First-principles data

When Y2VMoO7 (Fd-3m) is measured, the saturation moment per atom is 0.2055 μB (polycrystal, 2 K, SQUID magnetometry). At the r²SCAN+U level, the yttrium vanadium molybdenum oxide Y2VMoO7 (space group Imma, orthorhombic) shows a net moment of 0.3 μB per atom.

At the HSE level, the rubidium magnesium tantalum oxide RbMgTaO4 (space group P21/m, monoclinic) shows an energy of formation of -2.7 eV per atom.

At the GGA-PBE level, the calcium scandium oxide Ca2Sc5O9 (space group C2/m, monoclinic) shows a density of 3.88 g/cm³, an energy above competing phases of -1 meV/atom, a cohesive energy of 6.61 eV/atom and a states at Fermi level of 0.08 per eV per atom.

At the the RPA on formation and cohesion (on PBEsol's orbitals) level, Pd3Ge (space group Cmcm) shows a formation energy by the RPA of -0.44 eV per atom and a cohesive energy by the RPA of 4.00 eV per atom.